Computed values

KBrF6 in R-3m, rhombohedral, (11-20) surface, thickness t = 3.8 Å / DFT-HSE06 / calculated direct band gap 5.321 eV
Ga3AlAs3Sb in R3m / mBEEF / calculated direct band gap 0.244 eV
Sr4CaO5 (strontium calcium oxide) in I4/m, tetragonal, (0 0 1) surface, thickness t = 10.1 Å / N12-SX / calculated direct band gap 3.293 eV
BaSrBiAt in R3m, rhombohedral, (11-20) surface, thickness t = 5.0 Å / DFT-HSE06 / calculated direct band gap 1.473 eV
Re2SeTe3 in P-1, triclinic, two-dimensional (2D) nanosheet, layer count 1 / r²SCAN+rVV10 / calculated direct band gap 1.319 eV
Mo5Se8Te2 in Cm, monoclinic, two-dimensional (2D) nanosheet, 2-layer slab / DFT (LDA) / calculated direct band gap 1.351 eV
CdI2 (cadmium iodide) in P-3m1, trigonal, two-dimensional (2D) nanosheet, layer count 1 / HSE03 / calculated direct band gap 3.467 eV / hole effective mass (harmonic mean over directions) 0.668 m0 [experimental value: CdI2 (P63mc): smallest direct gap = 3.8 eV (at an unstated temperature, by optical reflectivity, on a single crystal)]
KBr3 in P-1, (001) surface, 14.0 Å film / DFT-HSE06 / calculated direct band gap 2.941 eV
CsZnBr3 (cesium zinc bromide) in C2/m, monoclinic, (0 0 1) surface, thickness t = 17.4 Å / HSEsol / calculated direct band gap 5.071 eV
In2W3O12 (indium tungsten oxide) in Pbcn, orthorhombic / HISS / calculated direct band gap 7.139 eV
La2AsSb in P6_3/mmc, hexagonal, (11-20) surface, thickness t = 8.8 Å / DFT-PBEsol (remark: doubtful: the gap is so narrow that the bands may be crossed or inverted) / calculated direct band gap 0.344 eV
KInGe2O6 in C2/c, monoclinic, (0 0 1) surface, thickness t = 8.2 Å / HISS / calculated direct band gap 3.142 eV
ZrSSe in P2/m / rVV10 / calculated direct band gap 0.637 eV
ZnInAsTe in R3m, rhombohedral, (11-20) surface, thickness t = 4.3 Å / HSEsol+SOC / calculated direct band gap 2.472 eV
ScAgSe2 (scandium silver selenide) in P-3m1, trigonal, (10-10) surface, thickness t = 13.4 Å / DFT-HSE06 / calculated direct band gap 1.818 eV
In2F3 in C2/m / EV93 / calculated direct band gap 2.117 eV
KGeNO in Pca21, (100) surface, 8.6 Å film / HISS+SOC / calculated direct band gap 4.301 eV
Sn3S4Se2 in C2/m / HSE06@PBE / calculated direct band gap 1.778 eV
SrPbSe2 in R-3m, (11-20) surface, 8.7 Å film / DFT-HSE06 / calculated direct band gap 2.521 eV
MgCdS2 (magnesium cadmium sulfide) in Cm, monoclinic / revTPSS / calculated direct band gap 2.221 eV
BaSrSeTe in R3m, (11-20) surface, 11.6 Å film / DFT-r2SCAN / calculated direct band gap 1.868 eV
SrIn2N2 (strontium indium nitride) in P6_3/mmc, hexagonal, (11-20) surface, thickness t = 3.5 Å / DFT-HSE06 / calculated direct band gap 1.369 eV
AgGaP2Se6 in P-31c, trigonal, two-dimensional (2D) nanosheet, 2-layer slab / rev-vdW-DF2 / calculated direct band gap 0.688 eV [experimental value: bulk AgGaP2Se6 (α, orthorhombic, Pbca): band gap = 2.6 eV]
FrLiZnPo2 in I-4m2, tetragonal, (1 0 0) surface, thickness t = 4.6 Å / HISS / calculated direct band gap 2.228 eV
Cs2PtF4Cl2 in I4/mmm, tetragonal, (1 0 0) surface, thickness t = 7.0 Å / DFT-HSE06 / calculated direct band gap 3.918 eV
MgGa2SiAs4 in I-42m / HSE12 / calculated direct band gap 1.845 eV
MgCdHg2Te4 (magnesium cadmium mercury telluride) in R3m, rhombohedral / DFT-HSE06 / calculated direct band gap 0.699 eV
AlIn2Se3 (aluminum indium selenide) in P1, triclinic / GW (G0W0 from r²SCAN) / calculated direct band gap 2.150 eV
RbBeF3 in P212121 / SCAN+rVV10 / calculated direct band gap 7.398 eV
CaCdPH in P6_3mc, hexagonal, (11-20) surface, thickness t = 6.3 Å / DFT-HSE06 / calculated direct band gap 2.143 eV
Pb3S2Se in P2_1/m, monoclinic, (0 1 0) surface, thickness t = 12.0 Å / DFT-HSE06 / calculated direct band gap 1.838 eV
Zn2PAt in I-42d, (110) surface, 8.5 Å film / HSE12 / calculated direct band gap 3.089 eV